First-principles data

In the lab, unstrained SnS2 (P-3m1) shows a highest zone-centre phonon of 339 cm⁻¹ (single crystal, room-temperature far-infrared reflectivity). At the r²SCAN+D3(BJ) level, 2H-SnS2 [P-3m1] (-4.5% biaxial strain in the (0001) plane) (remark: without LO-TO splitting) shows an ω_max(Γ) of 381 cm⁻¹.
At the PET-MAD-S 1.6 (machine-learned potential) level, BaSrF4 [P4/mmm] (1 + 1 superlattice) shows an incompressibility of 66 GPa.